Computed values

Formula & Space group & Theory & Remark & Enthalpy of formation [eV per atom] & measured \\
\hline
TiCu & P-6m2 & PBEsol & - & 0.1 & TiCu (P4/nmm): formation enthalpy = -22.25 kJ/mol (calorimetry) \\
PbSiCSn & R3m & LAK & doubtful: it includes the strain energy of another functional's geometry & 0.6 & - \\
In3GaSe3S & P3m1 & LDA & - & -0.5 & - \\
ZrTi2VSi4 & Pmm2 & r2SCAN & - & -0.5 & - \\